Computed values

OFR2 run on cubic WMnFeGa (space group No. 216) finished: E_f = -0.11 eV/atom
HSE06 run on tetragonal Ca2TeSO8 (space group No. 115) finished: E_f = -1.95 eV/atom
r2SCAN run on Sr3Fe2O4Br2 (space group I4/mmm) finished: E_f = -2.29 eV/atom
TM run on monoclinic Cs2CaSnO4 (space group No. 10) finished: E_f = -1.96 eV/atom
r2SCAN run on hexagonal IrCu11 (space group No. 189) finished: E_f = 0.04 eV/atom
HSE06 run on cubic potassium hexafluoropalladate(IV) (K2PdF6) (space group No. 225) finished: E_f = -2.19 eV/atom; vs observed: K2PdF6 (P-3m1): formation enthalpy = -2040 kJ/mol (at 298 K, by solution calorimetry)
rMS-RPBEl run on Mn4Ga2GeC (space group P-3m1) (remark: doubtful: it includes the strain energy of another functional's geometry) finished: E_f = -0.13 eV/atom
SevenNet-0 (machine-learned potential) run on rhombohedral ZnIrF6 (space group No. 148) finished: E_f = -1.75 eV/atom